## trigonal As2 Mn2 Zn1 (P-3m1)
rVV10 results
remark: in its own antiferromagnetic order
magnetic moment: 0.00 Bohr magnetons per atom

## Magnéli phase V4O7
r2SCAN+D3 results
formation energy from the elements: -2.68 eV/atom
observed: formation enthalpy -635 kcal/mol (298 K)

## KVO3 (Pbcm)
HSE06+D3 results
calculated bandgap: 4.80 eV
observed: band gap 3.1 eV (powder, 295 K, diffuse reflectance)

## willemite (Zn2SiO4)
optB88-vdW results
formation energy from the elements: -2.21 eV/atom
observed: formation enthalpy -391.3 kcal/mol (298 K)

## scheelite-type EuWO4
r2SCAN0 results
calculated bandgap: 3.14 eV

## hexagonal close-packed Re
rVV10 results
isotropic shear modulus: 170 GPa
polycrystalline elastic modulus E: 439 GPa
isotropic Poisson's ratio: 0.291
elastic stiffness c11: 593 GPa
elastic stiffness c12: 257 GPa
elastic stiffness c13: 202 GPa
observed: shear modulus 178 GPa (hexagonal), Young's modulus 469 GPa (297 K), Poisson's ratio 0.3 (hcp), C11 612.6 GPa (single crystal, 298 K), C12 275.3 GPa (hexagonal, single crystal, 298 K), C13 195.9 GPa (hexagonal, single crystal, 293 K, ultrasonic)

## tetragonal B4 Nd1 (P4/mbm)
B3LYP results
lattice constant a: 7.255 Å
unit-cell parameter c: 4.145 Å
observed: a = 7.225, c = 4.103 Å (UB4 type)

## Ti2AlN (P63/mmc)
SCAN results
formation energy from the elements: -1.31 eV/atom

## ceria (CeO2) (Fm-3m)
B3LYP results
isotropic shear modulus: 75.3 GPa
polycrystalline elastic modulus E: 200 GPa
isotropic Poisson's ratio: 0.326
elastic stiffness c11: 373 GPa
elastic stiffness c12: 100 GPa
elastic stiffness c13: 100 GPa
observed: shear modulus 82.7 GPa (cubic fluorite, ceramic, ultrasonic shear sound speed and XRD density), Young's modulus 200 GPa (ceramic, 297 K), Poisson's ratio 0.3 (fluorite, 298 K), C11 403 GPa (Brillouin scattering), C12 105 GPa (fluorite, single crystal, 298 K)

## orthoferrite YbFeO3 (Pnma)
r2SCAN+U results
volume per atom: 11.0 Å^3/atom
observed: volume 11.01 Å³/atom (diffraction)

## Nb3Se5Cl7 (P21/m)
r2SCAN results
volume per atom: 27.0 Å^3/atom
observed: volume 24.81 Å³/atom (diffraction)

## wurtzite BeO (P63mc)
vdW-DF3-opt2 results
lattice constant a: 2.701 Å
unit-cell parameter c: 4.389 Å
observed: a = 2.698, c = 4.379 Å (wurtzite)

## L12 LuPt3 (Pm-3m)
HSE06 results
formation energy from the elements: -1.16 eV/atom

## pyrite FeS2 (Pa-3)
RPBE results
static dielectric constant ε0: 26.7
observed: static permittivity 26.31 (infrared reflectivity oscillator fit)

## xenotime HoPO4
LDA results
remark: without LO-TO splitting
highest-frequency Γ mode without LO–TO splitting: 1069 1/cm
observed: highest zone-centre phonon 1057 cm⁻¹ (Raman)

## monoclinic B4 Mn1 (P21/c)
HSE06 results
formation energy from the elements: -0.01 eV/atom

## orthorhombic O18 Se5 Sr2 V3 (Pnma), structure optimized with r2SCAN+U
r2SCANh results
calculated direct gap Eg^dir: 3.24 eV

## jacobsite (MnFe2O4)
PBEsol results
volume per atom: 10.3 Å^3/atom
observed: volume 10.96 Å³/atom (diffraction)

## xenotime TbPO4
BEEF-vdW results
isotropic shear modulus: 58.2 GPa
polycrystalline elastic modulus E: 152 GPa
isotropic Poisson's ratio: 0.305
elastic stiffness c11: 239 GPa
elastic stiffness c12: 22.4 GPa
elastic stiffness c13: 88.4 GPa

## FeSi-type PtAl
PBEsol results
formation energy from the elements: -1.05 eV/atom
observed: formation enthalpy -47.95 kcal/mol (298 K)

## tetragonal Ge3 Ta5 (I4/mcm)
PET-MAD (a learned potential that was trained on r2SCAN), at its own relaxed structure and not DFT's results
formation energy from the elements: -0.41 eV/atom

## BiCuOSe (P4/nmm)
r2SCAN+D3 results
isotropic shear modulus: 37.1 GPa
polycrystalline elastic modulus E: 98.0 GPa
isotropic Poisson's ratio: 0.322
elastic stiffness c11: 163 GPa
elastic stiffness c12: 69.9 GPa
elastic stiffness c13: 66.2 GPa
observed: Young's modulus 76.5 GPa (tetragonal, ZrSiCuAs type), Poisson's ratio 0.25 (298 K)

## PbBrF (P4/nmm)
vdW-DF-cx, Reuss's bound, as under hydrostatic pressure results
compression modulus: 47 GPa

## orthorhombic Fe1 Na1 O2 (Pna21)
r2SCAN results
formation energy from the elements: -1.80 eV/atom
observed: formation enthalpy -698.3 kJ/mol (orthorhombic, 298 K)

## IrO2 (P42/mnm)
r2SCAN+rVV10 results
magnetic moment: 0.00 Bohr magnetons per atom

## tetragonal TlInTe2 (I4/mcm)
B3LYP results
formation energy from the elements: -0.50 eV/atom

## orthorhombic Lu1 Pr1 Se3 (Cmcm)
r2SCANh results
formation energy from the elements: -2.23 eV/atom

## orthorhombic B1 Co1 (Pnma)
RPBE results
magnetic moment: 0.00 Bohr magnetons per atom

## IrGe (Pnma)
optB86b-vdW results
formation energy from the elements: -0.30 eV/atom
observed: formation enthalpy -0.3431 eV/atom (direct synthesis calorimetry)

## brucite (Mg(OH)2)
r2SCAN results
highest Γ phonon frequency (with NAC): 3857 1/cm

## B2 LuPd
r2SCANh results
lattice constant a: 3.419 Å
observed: a = 3.415 Å (CsCl type)

## monoclinic Ni1 O4 W1 (P2/c)
rVV10 results
volume per atom: 11.0 Å^3/atom
observed: volume 10.65 Å³/atom (diffraction)